Computed values

- zinc-blende magnesium selenide: PBE+U incompressibility 45 GPa [observed: MgSe (Fm-3m): bulk modulus = 62.8 GPa (powder, energy-dispersive X-ray diffraction under pressure)]
- wurtzite zinc(II) oxide: r²SCAN incompressibility 149 GPa [observed: bulk modulus = 141.1 GPa (zincite, adiabatic)]
- TiTaSi₂ (P4/mmm): r²SCAN incompressibility 144 GPa
- HfZrTi₂Si₈ (Cm): PET-OMAD-S (machine-learned potential) incompressibility 131 GPa